DFT results

Within rev-vdW-DF2, orthorhombic CoZrH3 (Cmcm, #63) (nonmagnetic calculation) is found to have a lattice constant a of 3.522 Å, a lattice constant b of 10.36 Å, a lattice constant c of 4.266 Å, a density of 6.537 g/cm³ and a mean distance to the nearest neighbour of 1.741 Å. In experiments on CoZrH3 (Cmcm), a = 3.527, b = 10.463, c = 4.343 Å (powder, 298 K, diffraction, on the paper's own axes) and the density is 6.5 g/cm³.
Within DFT (PBE), TiAl2 (Cmmm) (-1.2% uniaxial strain along [100]) is found to have a density of states within about 0.2 eV of the Fermi level of 0.436 states/eV per atom, an energy relative to the unstrained cell of 1.199 meV/atom and a uniaxial stress, positive in tension of -2.001 GPa.
Within DFT (PBE), trigonal CoPt3Al6 (P3m1, #156) (biaxially strained by +2.4% in the (0001) plane) is found to have a density of states within about 0.2 eV of the Fermi level of 0.363 states/eV per atom, an energy relative to the unstrained cell of 14.71 meV/atom and a mean in-plane stress, positive in tension of 5.944 GPa.
CdO (Fm-3m) was studied in DFT (PBE), where its volume equals 14 Å³/atom. Experiment gives it a volume of 12.94 Å³/atom (diffraction).
An ultrathin sheet of ordered TiS1.5Se0.5 (fixed Hf2S3Se cell) was studied in DFT (PBE), where its ionization potential equals 6.1 eV.
GaP was studied in DFT-LDA, where its energy relative to the wurtzite structure equals -10.39 meV/atom.
Within DFT (PBEsol), rhombohedral MgZn5O6 (R3, #146) (biaxially strained by +3% in the (10-10) plane) is found to have a hole mass (harmonic mean over directions) of 0.527 m_e, an energy relative to the unstrained cell of 12.43 meV/atom and a mean in-plane stress, positive in tension of 5.905 GPa.
monoclinic ordered W0.125Mo0.875 (P2/m, #10) (biaxially strained by -2.4% in the (100) plane) was studied in DFT-LDA, where its longest distance from W to its first shell of neighbours equals 2.773 Å and its strain normal to the (100) plane equals 2.683 %.
HfZr3Ti2N6 (Cm) was studied in PET-OMat-S (machine-learned potential), where its shear modulus (Hill average) equals 134.8 GPa and its Young's modulus (Hill average) equals 340.5 GPa.
Within r2SCAN meta-GGA, fcc Fe (remark: not the ground state) is found to have a magnetic moment of 2.8 μB/atom. Experimentally, Fe (fcc, Fm-3m) has a saturation moment per atom of 2.5 μB (film, metastable fcc, epitaxial, high-spin, lattice constant 3.65 A).
tetragonal Ca3NiReSe7 (I4mm, #107) was studied in DFT (PBEsol), where its volume equals 23 Å³/atom.
Within DFT-LDA, trigonal Ag3In (P-3m1, #164) (biaxially strained by +2.4% in the (0001) plane, cell otherwise fixed) (remark: without LO-TO splitting) is found to have a highest zone-center phonon of 175 cm-1.
HfZrTiN3 (Imm2) (-1.6% biaxial strain in the (001) plane) was studied in DFT (PBE), where its theoretical band gap equals 0.0 eV.
Within PET-MAD-S 1.6 (machine-learned potential), tetragonal perovskite PbTiO3 (biaxially strained by +1.2% in the (100) plane) is found to have an energy relative to the unstrained cell of 1.388 meV/atom and a mean in-plane stress, positive in tension of 1.380 GPa.
Sr2TiSnO6 (P4/mmm) was studied in DFT (PBEsol), where its lattice constant a equals 3.989 Å, its lattice constant c equals 7.943 Å, its density equals 5.752 g/cm³ and its mean distance to the nearest neighbour equals 2.123 Å.
rhombohedral ordered Si0.5Ge0.5 (R-3m, #166) was studied in GFN1-xTB (tight binding), where its lowest optical phonon at the zone centre (negative if imaginary) equals 65.08 cm⁻¹.